{"formula": "YNi2B2C", "sg": "I4/mmm", "xc": "MS2", "volume [Å³ per atom]": 11}
{"formula": "B2 YIr", "sg": "Pm-3m", "xc": "DFT (PBEsol)", "spin moment of Ir [μB]": 0.00}
{"formula": "Sc2Al", "sg": "P63/mmc", "xc": "HSEsol", "spin moment of Sc [μB]": 0.25}
{"formula": "FeSiO3 orthopyroxene", "xc": "DFT (r2SCAN)", "bulk modulus [GPa]": 88, "measured": "bulk modulus 101 GPa (ferrosilite, 298 K, adiabatic, Voigt-Reuss-Hill average)"}
{"formula": "Li2ZnSnSe4", "sg": "Pc", "case": "on the r2SCAN structure", "xc": "r²SCAN0", "theoretical least direct gap [eV]": 3.48, "measured": "band gap 2.0 eV (monoclinic)"}
{"formula": "rock-salt ZrC", "xc": "DFT (PBE)", "elastic constant C33 [GPa]": 461, "elastic constant C44 [GPa]": 152, "elastic constant C66 [GPa]": 152, "measured": "C44 159.3 GPa (single crystal, 298 K, carbon-deficient, ZrC0.89 to ZrC0.94)"}
{"formula": "thio-LISICON Li4GeS4", "xc": "rev-vdW-DF2", "volume [Å³ per atom]": 19, "measured": "volume 18.59 Å³/atom (diffraction)"}
{"formula": "zircon-type YAsO4", "sg": "I41/amd", "xc": "DFT (r2SCAN)", "theoretical band gap [eV]": 4.8}
{"formula": "MnB4", "sg": "P21/c", "xc": "SCAN", "formation energy [eV per atom]": -0.2}
{"formula": "body-centered tetragonal NbO2", "sg": "I41/a", "xc": "HSEsol", "theoretical band gap [eV]": 1.4, "measured": "band gap 0.88 eV"}
{"formula": "Ba2V4Te3O18", "sg": "C2/c", "xc": "B3LYP", "remark": "it relaxed far from the starting structure", "theoretical least direct gap [eV]": 4.74}
{"formula": "Pd2Ga", "sg": "Pnma", "xc": "revTPSS", "formation energy [eV per atom]": -0.7, "measured": "formation enthalpy -193.2 kJ/mol (powder, direct synthesis calorimetry)"}